At the DFT (r2SCAN) level, tetragonal Pd5GaP in P4/mmm shows a calculated band-gap energy of 0.00 eV.

According to DD-r²SCANH, tetragonal RbKLi2S2 in P4mm has a calculated band-gap energy of 5.04 eV.

At the hybrid DFT (HSE06) level, monoclinic NaC2O2 in C2/m shows a calculated band-gap energy of 3.47 eV.

At the HISS level, KCu4S3 in P4/mmm shows a calculated band-gap energy of 0.00 eV. Measurements on KCu4S3 (P4/mmm) find a band gap of 0 eV (metallic, no gap).

According to hybrid DFT (HSE06), SrInAlTeSe3 in Aem2 has a calculated band-gap energy of 2.13 eV.

At the hybrid DFT (HSE06) level, tetragonal Ti2Ru3AgAl2 in I-4m2 shows a calculated band-gap energy of 0.00 eV.

At the hybrid DFT (HSE06) level, monoclinic Sn2Ge3S2Te3 in Cm shows a calculated band-gap energy of 0.78 eV.

According to MVS, orthorhombic TiO3 in Cmcm has a calculated band-gap energy of 2.54 eV.

At the HSEsol level, tetragonal TaNbCu3Al3 in P4mm (under biaxial strain of -1.5% in the (001) plane) shows a calculated band-gap energy of 0.00 eV.

At the DFT (PBEsol) level, tetragonal magnesium selenide in P4_2/mnm (shear strain of +3.38% between the [001] and [110] directions) shows a calculated band-gap energy of 2.49 eV. As measured, unstrained MgSe (zinc blende, F-43m) has a band gap of 4.05 eV (300 K).

According to hybrid DFT (HSE06), orthorhombic aluminum tetraoxycarbide in Cmc2_1 (uniaxial strain ∥ [001]: +0.75%) has a calculated band-gap energy of 5.14 eV.

According to HISS, tetragonal YZn6Sb in P4/mmm has a calculated band-gap energy of 0.00 eV.

At the hybrid DFT (HSE06) level, NbVF6 in I4/mmm (+3% biaxial strain in the (001) plane) (remark: doubtful) shows a calculated band-gap energy of 2.26 eV.

At the DFT (LDA) level, triclinic KCaI2Br in P1 (under biaxial strain of +1% in the (001) plane) shows a calculated band-gap energy of 3.79 eV.

At the hybrid DFT (HSE06) level, monoclinic Na2Ga2S2TeSe in Pm (using the In2Ga2S2TeSe cell parameters) shows a calculated band-gap energy of 1.57 eV.

At the DFT (r2SCAN) level, tetragonal Mg2ScGe in P4/mmm shows a calculated band-gap energy of 0.00 eV.